DFT (PBEsol) run on MoNi14Ge [#123] finished: unit-cell parameter a = 4.982 angstrom, lattice constant c = 6.954 angstrom
PBEsol+U run on DyNiIn2 [Cmcm] finished: net magnetization = 1.3 μ_B/atom
HSE06 hybrid DFT run on CaNiSi3 [#107], neutral V_Ni, 25-atom simulation cell, with respect to the elemental phases (remark: doubtful: it includes the strain energy of another functional's geometry) finished: E_f = 2.7 eV
DFT (PBEsol) run on TiMoGe4 [#12], neutral V_Mo, calculated in a cell of 36 atoms finished: electronic DOS in a window of about ±0.4 eV centered on the Fermi energy = 0.485 states/eV per atom
r2SCAN+rVV10 run on InCrGaF6 [#5], neutral H_i, calculated in a cell of 27 atoms finished: computed largest energy gap near the Fermi level = 0.855 eV, computed occupied-unoccupied gap = 0.855 eV
HSE06+D3(BJ) run on Hf4SSe3Te4 [Pm], neutral Se vacancy (site 2 of 3), 24-atom cell finished: electronic DOS in a window of about ±0.4 eV centered on the Fermi energy = 0.218 states/eV per atom
r2SCAN+SOC run on AuGa [P63/mmc], (10-10) surface, 10.0 Å film finished: work function Φ = 4.3 eV
HSE06 hybrid DFT run on Au2Ag6Sb, (010) film, about 13 Å thick (on the ordered crystal's own axes), with Cd for the outermost Ag finished: computed band gap = 0.0 eV
WC run on CuPd4O8 [R3m] (remark: doubtful: it includes the strain energy of another functional's geometry) finished: mixing energy relative to Cu5O8 and Pd5O8 in the F-43m structure = 1.113 meV atom⁻¹
r2SCAN meta-GGA run on Sc4TiO4Se4(001) slab [#12], 16.2 Å thick film finished: surface energy γ = 0.8 J/m²
SCAN+rVV10 run on NbMoCr2C2 [#99], neutral V_Cr (site 2 of 2), calculated in a cell of 24 atoms finished: electronic DOS in a window of about ±0.4 eV centered on the Fermi energy = 0.557 states/eV per atom
DFT (PBEsol) run on Sr4Zn(101) slab [#87], 11.2 Å thick film finished: surface energy γ = 0.6 J/m²
DFT-LDA run on LaYAg2(110) slab [#225], 5.2 Å thick film finished: electronic DOS in a window of about ±0.2 eV centered on the Fermi energy = 1.501 states/eV per atom
HSE06 hybrid DFT run on ZrAuGaSn [#47], Tl_Ga, 1 out of 8 finished: electronic DOS in a window of about ±0.4 eV centered on the Fermi energy = 0.357 states/eV per atom
DFT-LDA run on CdZn3Se4 [#115], S_Se (next to 4 Zn), 1 out of 16 (remark: doubtful: it includes the strain energy of another functional's geometry) finished: substitutional energy = -0.7 eV
rMS-RPBEl run on TiTaAlC [P-6m2] finished: electronic DOS in a window of about ±0.4 eV centered on the Fermi energy = 0.321 states/eV per atom
DFT-LDA run on silver selenite (Ag2SeO3) [#14] finished: computed largest energy gap near the Fermi level = 1.776 eV, computed occupied-unoccupied gap = 1.776 eV; vs measured: band gap 3.72 eV (powder, diffuse reflectance)
DFT (PBEsol) run on L12 PdCu3 [#221], vanadium incorporated on the Pd sublattice, 1 out of 8 finished: substitutional energy = 1.4 eV
HSE06 hybrid DFT run on Sr2CuO2ClI [#107], neutral Cu_Sr (site 2 of 2), 35-atom simulation cell, with respect to the elemental phases (remark: doubtful: it includes the strain energy of another functional's geometry) finished: E_f = 6.9 eV
HSE06 hybrid DFT run on plutonium oxybromide (PuOBr) [#129] finished: net magnetization = 1.7 μ_B/atom
DFT-LDA run on hafnium digermanide (HfGe2) [#180], (0001) surface, 11.6 Å thick film (remark: doubtful) finished: electronic DOS in a window of about ±0.2 eV centered on the Fermi energy = 0.514 states/eV per atom
MACE-MPA-0 (machine-learned potential) run on Fe2PdNi6 [C2/m] finished: softest optical mode frequency at q = 0 (negative if unstable) = 111.6 cm^-1
r2SCAN+rVV10 run on orthorhombic GeS [Pnma], sheet, 4 layers finished: conduction band minimum below the vacuum level = 3.6 eV; vs measured: GeS (Pnma): electron affinity 4.11 eV (photoemission ionisation energy minus band gap)
r2SCAN meta-GGA run on Y2IrRh [#123], Fe_Rh, 1 out of 8 finished: unit-cell parameter a = 4.881 angstrom, lattice constant c = 3.365 angstrom, average nearest-neighbor distance at the 8-coordinate dopant site = 3.009 angstrom, relative change in volume per atom = 0.532 %